Simulation summary

| Compound | Space group | Case | experiment | Functional | Result |
|---|---|---|---|---|---|
| gamma''-NbNi₃ | I4/mmm | spin polarization neglected | NbNi3 (Pmmn): formation enthalpy -130 kJ/mol, or -0.33 eV per atom (give or take 0.049, by calorimetry) | DFT-r2SCAN | energy of formation -0.27 eV/atom |
| ScFe₆Co₆ | Immm | - | - | DFT-r2SCAN | volume 12.3 Å³/atom |
| NiMnF₆ | R-3 | - | - | r2SCAN+U+rVV10 | energy of formation -2.46 eV/atom |
| Os₂VAl | Fm-3m | - | - | DFT-r2SCAN | net moment 0.00 μB/atom |